Simulation summary

We ran mTASK on orthorhombic PbCd4S5 in Imm2 and found that its direction-averaged hole mass mh (harmonic mean) is 2.058 m_0.

We ran hybrid DFT (HSE06) on cubic LaAlF6 in Fm-3m ([110] axis strained uniaxially by -2%) (remark: doubtful) and found that its direction-averaged hole mass mh (harmonic mean) is 5.833 m_0.

We ran PBEsol+D3(BJ) on Cs3NaS4 in Immm and found that its direction-averaged hole mass mh (harmonic mean) is 1.028 m_0.

When tetragonal PbGe2SeTe2 in I4/mmm is calculated with DFT-LDA, the direction-averaged hole mass mh (harmonic mean) is 0.201 m_0.

We ran DFT (r2SCAN) on Ca2SrUO6 in R-3 (remark: doubtful) and found that its direction-averaged hole mass mh (harmonic mean) is 2.303 m_0.

We ran DFT (r2SCAN) on monoclinic BaO6Br2 in C2/c (remark: doubtful) and found that its direction-averaged hole mass mh (harmonic mean) is 4.542 m_0.

When BaCu2TiS4 in I222 (at 1.5 GPa) is calculated with DFT (r2SCAN), the direction-averaged hole mass mh (harmonic mean) is 0.489 m_0.

When rhombohedral NiPbCl6 in R-3 is calculated with DFT (r2SCAN), the direction-averaged hole mass mh (harmonic mean) is 1.430 m_0, the arithmetic mean of the Voigt and Reuss shear moduli is 11.95 GPa, the isotropic Young's modulus in the Voigt–Reuss–Hill (VRH) scheme is 31.47 GPa, the single-crystal elastic constant C11 is 43.65 GPa and the single-crystal elastic constant C12 is 15.94 GPa.

When tetragonal InGa2BN4 in P-4m2 is calculated with DFT (PBEsol), the direction-averaged hole mass mh (harmonic mean) is 0.369 m_0.

When monoclinic C6H12 in P2_1/c (at 2 GPa) is calculated with rVV10 (remark: doubtful), the direction-averaged hole mass mh (harmonic mean) is 1.978 m_0.

We ran EV93 on tetragonal CaAg2SnS4 in I-42m and found that its direction-averaged hole mass mh (harmonic mean) is 0.731 m_0.

We ran vdW-DF-cx on hexagonal MoS2 (molybdenum(IV) sulfide) in P-6m2 (at 2 GPa) and found that its direction-averaged hole mass mh (harmonic mean) is 0.759 m_0. Experimentally, MoS2 (2H, P63/mmc) at ambient pressure has a hole mass of 0.8 m_e (in the basal plane, 20 K, ARPES).

When orthorhombic PbTaNO2 in Imma is calculated with DFT (r2SCAN), the direction-averaged hole mass mh (harmonic mean) is 0.372 m_0.

We ran DFT (PBEsol) on tetragonal CaGeTe2 in P4/mmm (remark: doubtful) and found that its direction-averaged hole mass mh (harmonic mean) is 0.119 m_0.

We ran DFT-LDA on monoclinic Mg4HgPbSe4Te2 in Cm (ε_biax = -1.5% in the (010) plane) (remark: doubtful) and found that its direction-averaged hole mass mh (harmonic mean) is 1.342 m_0.

We ran GLLB-SC on monoclinic HfS3 (hafnium trisulfide) in P2_1/m ([100] axis strained uniaxially by +3%) and found that its direction-averaged hole mass mh (harmonic mean) is 0.862 m_0.

When monoclinic Pb3Be3S2Se4 in Cm is calculated with mBJ, the direction-averaged hole mass mh (harmonic mean) is 0.668 m_0.

When rhombohedral Ge2S3H2 in R-3 (+1.5% (0001) biaxial strain, out-of-plane dimension fixed) is calculated with rev-vdW-DF2 (remark: doubtful: two programs disagree under rev-vdW-DF2), the direction-averaged hole mass mh (harmonic mean) is 5.926 m_0.

We ran MS-PBEl on orthorhombic Al5PAs3Sb in Imm2 (same cell size and shape as Ga5PAs3Sb) (remark: doubtful) and found that its direction-averaged hole mass mh (harmonic mean) is 0.307 m_0.

We ran DFT (PBEsol) on rhombohedral ScBiS3 in R3c (ε_biax = +2% in the (0001) plane) (remark: doubtful: two programs disagree under PBEsol) and found that its direction-averaged hole mass mh (harmonic mean) is 0.981 m_0.

We ran DFT (r2SCAN) on orthorhombic BaNb2O6 (barium metaniobate) in Pmma (ε_biax = +2.4% in the (001) plane) (remark: doubtful) and found that its direction-averaged hole mass mh (harmonic mean) is 2.851 m_0.

When triclinic Cs2NaLi2Br5 in P1 ([100] axis strained uniaxially by +3%) is calculated with TASK, the direction-averaged hole mass mh (harmonic mean) is 2.493 m_0.

We ran mBJ on tetragonal Zr3TiO8 in I-42m and found that its direction-averaged hole mass mh (harmonic mean) is 1.950 m_0.

We ran DFT (PBEsol) on triclinic C16H30Si2 in P-1 (at 1.5 GPa) and found that its direction-averaged hole mass mh (harmonic mean) is 2.662 m_0.